Computed values

WC gives RuPtNi2Al4 (space group R-3m, No. 166) an electronic DOS in a window of about ±0.2 eV centered on the Fermi energy of 0.580 states/eV per atom.
GGA-PBE predicts that TiSiC2 (space group P6_3mc, No. 186) has an enthalpy of formation of -0.1 eV per atom.
r²SCAN+rVV10 predicts that Ir2RhNiAl4 (space group P4mm, No. 99) ((001) in-plane biaxial strain of +0.75%) has an electronic DOS in a window of about ±0.2 eV centered on the Fermi energy of 0.361 states/eV per atom.
GGA-PBE gives BiMnO3 (space group P4mm) a net magnetic moment μ of 0.8 μ_B/atom. Experiment gives BiMnO3 (monoclinic distorted perovskite, C2/c) a saturation moment per atom of 0.784 μB (magnetization).
GGA-PBEsol gives ordered In0.5Sc0.5N (space group Cm, No. 8) (with the lattice vectors of InGaN2) a CBM effective mass of 0.35 m_0.
revPBE predicts that AgAuSc2O4 (space group P-6m2, No. 187) has a reciprocal of the direction-averaged inverse hole effective mass of 0.598 m_0.
LDA gives In2GaP2As (space group Imm2, No. 44) a theoretical band gap Eg of 0.5 eV.
GGA-PBE gives Al6PAs3Sb2 (space group Cm, No. 8) a CBM effective mass of 0.36 m_0.
GGA-PBEsol predicts that Sn5S3Se2 (space group R-3m) has a mean atomic volume of 25 Å^3/atom.
GGA-PBEsol gives Ba3PbS4 (space group Pm-3m, No. 221) a mean atomic volume of 31 Å^3/atom.
GGA-PBE predicts that Cr3Os5B2 (space group P4/mbm, No. 127) has an enthalpy of formation of 0.0 eV per atom.
GGA-PBE predicts that BaSiO3 (space group Amm2, No. 38) has a bulk modulus of 82 GPa.
MACE-MPA-0 (machine-learned potential) gives ordered SnS0.5Se0.25Te0.25 (space group I-4m2, No. 119) a mean atomic volume of 28 Å^3/atom.
GGA-PBEsol gives galena (PbS) (space group Fm-3m, No. 225) a longitudinal acoustic velocity (polycrystalline average) of 3.673 km s⁻¹, a transverse elastic wave velocity in the polycrystal of 2.069 km s⁻¹ and a Debye temperature from elastic constants of 232.4 K. Experimentally, it has a longitudinal speed of sound of 3460 m/s, or 3.46 km/s (NaCl type), a transverse speed of sound of 1900 m/s (300 K, ultrasonic pulse-echo) and a Debye temperature of 227 K (200 K, calorimetric).
PET-OMat-S+D3(BJ) (machine-learned potential) predicts that ordered In0.25Ga0.75Te (space group P3m1, No. 156) has a GH of 16.72 GPa, a polycrystalline Young's modulus (Hill) of 41.73 GPa, a second-order elastic constant C11 of 65.23 GPa, a second-order elastic constant C12 of 21.46 GPa, a second-order elastic constant C13 of 12.01 GPa and a second-order elastic constant C33 of 38.49 GPa.
PET-OMat-S (machine-learned potential) gives Ni5Zn4Ga (space group P4/m) a mean atomic volume of 12 Å^3/atom.
GGA-PBE gives GeSi5N8 (space group I-4) (+1.5% biaxial strain in the (100) plane) a theoretical minimum direct energy gap of 3.518 eV.
GW (G0W0@PBE) predicts that C40 CrSi2 ([0001] axis strained uniaxially by +1.2%) has a theoretical minimum direct energy gap of 0.745 eV. As measured, unstrained CrSi2 (P6222) has a smallest direct gap of 0.67 eV (optical absorption).
PBE+D3(BJ) gives LiAuI4 (space group P2_1/c, No. 14) ((001) in-plane biaxial strain of +1%) a CBM effective mass of 0.73 m_0.
GGA-PBE gives KIn2CP (space group P4mm, No. 99) (remark: doubtful) an electronic DOS in a window of about ±0.2 eV centered on the Fermi energy of 0.169 states/eV per atom.
GGA-PBE gives a sheet of MgSn2O3 an E_vac − E_CBM of 2.5 eV.
r²SCAN+rVV10 predicts that CrTiCN (space group Cm, No. 8) ((001) in-plane biaxial strain of -0.75%) has a theoretical band gap Eg of 0.0 eV.
PBE0@PBE predicts that LaBrCl2 (space group Pm) (+3% uniaxial strain along [100]) has a theoretical band gap Eg of 6.8 eV.
SevenNet-0 (machine-learned potential) predicts that SiO2 (space group P6_222, No. 180) ((10-10) in-plane biaxial strain of +2.4%) has an energy relative to the unstrained structure of 10.31 meV per atom and a mean in-plane stress σ∥ (positive = tensile) of 4.894 GPa.
GFN1-xTB (tight binding) predicts that WMoS3Se (space group P3m1) (-3% biaxial strain in the (0001) plane) (remark: doubtful: it relaxed to a cell whose proportions differ from the given one's by over 8%) has an energy relative to the unstrained structure of 21.44 meV per atom and a mean in-plane stress σ∥ (positive = tensile) of -6.822 GPa.
GGA-PBEsol gives B2 MgAg (space group Pm-3m) a second-order elastic constant C44 of 56.05 GPa, a ν (Hill average) of 0.309, a longitudinal acoustic velocity (polycrystalline average) of 4.316 km s⁻¹, a transverse elastic wave velocity in the polycrystal of 2.269 km s⁻¹ and a Debye temperature from elastic constants of 290.0 K. Measurements on it find a C44 of 47.55 GPa (single crystal, 300 K, ultrasonic pulse-echo).
PET-MAD-S 1.6 (machine-learned potential) predicts that HfSnSe4 (space group P4/mmm, No. 123) (under 2 GPa) has a mean atomic volume of 24 Å^3/atom.
r²SCAN gives Mg4CuSe5 (space group I4/mmm, No. 139) an electronic DOS in a window of about ±0.2 eV centered on the Fermi energy of 0.309 states/eV per atom.
LDA predicts that AlNbO4 (space group P-4m2) (remark: doubtful) has a reciprocal of the direction-averaged inverse hole effective mass of 1.075 m_0.
MACE-MPA-0 (machine-learned potential) gives NiAuSn8 (space group C222) a mean atomic volume of 25 Å^3/atom.
GGA-PBE gives Tl3PBr6 (space group Fm-3m, No. 225) (under 1 GPa) a mean atomic volume of 34 Å^3/atom.
GGA-PBEsol predicts that hexagonal-diamond Ge (space group P6_3/mmc, No. 194) (lonsdaleite-type starting structure) has an energy relative to the P63/mmc phase of 5.46 meV per atom, a ν (Hill average) of 0.218, an estimated Vickers hardness (empirical correlation) of 6.968 GPa, a longitudinal acoustic velocity (polycrystalline average) of 4.936 km s⁻¹, a transverse elastic wave velocity in the polycrystal of 2.964 km s⁻¹ and a Debye temperature from elastic constants of 343.4 K. When Ge (Fd-3m) is measured, the longitudinal speed of sound is 5.18 km/s (293 K), the transverse speed of sound is 3.26 km/s and the Debye temperature is 362 K. When Ge (diamond, Fd-3m) is measured, the Poisson's ratio is 0.27 (300 K) and the Vickers hardness is 780 kgf/mm².